| compound | symmetry | system | method | remark | maximum zone-center phonon frequency (no LO-TO splitting) [1/cm] | expt. |
|---|---|---|---|---|---|---|
| cubic Lu₄Pd₃PtBi₄ | P4̄3m | - | PET-OMat-S (machine-learned potential) | without LO-TO splitting | 140 | - |
| trigonal Hf₂S₃Se | P3̄m1 | - | r2SCAN+D3(BJ) | without LO-TO splitting | 335 | - |
| Ti3Mo3Al2 | Pmm2 | - | PBEsol | without LO-TO splitting | 346 | - |
| TlBiCl6 | P312 | - | vdW-DF | without LO-TO splitting | 238 | - |
| orthorhombic perovskite yttrium indium oxide | - | +2.25% shear deformation between [001] and [010] | PBEsol | without LO-TO splitting | 613 | unstrained YInO3 (P63cm): highest zone-centre phonon = 611 cm⁻¹ (powder, 295 K, Raman) |
| monoclinic Sr₄TeSI₂ | P2/m | - | HSE06 | without LO-TO splitting | 217 | - |
| Zn6S2TeSe3 | P1 | +1.5% uniaxial strain along [001] | PBEsol | without LO-TO splitting | 308 | - |
| Li2HgSiSe2Te2 | Fmm2 | - | PBEsol | without LO-TO splitting | 401 | - |
| tetragonal AgAlSnTe₄ | I4̄ | - | r2SCAN | without LO-TO splitting | 311 | - |
| orthorhombic GeSiO₄ | Cmmm | +3% shear deformation between [001] and [100] | r2SCAN | without LO-TO splitting | 907 | - |
| tetragonal InGaAl₂Sb₄ | I4̄ | - | PET-OMat-S (machine-learned potential) | without LO-TO splitting | 304 | - |
| monoclinic Na₂YBiTe₃Se | Pm | (010) plane strained biaxially by -2% | r2SCAN | without LO-TO splitting | 181 | - |
| cubic Zr₄BN₃ | Pm3̄m | - | r2SCAN | without LO-TO splitting | 570 | - |
| Ag2ZrTeO6 | R3 | - | PBEsol | without LO-TO splitting | 630 | - |
| monoclinic BaLi₂HfSe₃S | Cm | - | r2SCAN | without LO-TO splitting | 361 | - |
| trigonal In₂BNAs₂ | P3m1 | - | LDA | without LO-TO splitting | 979 | - |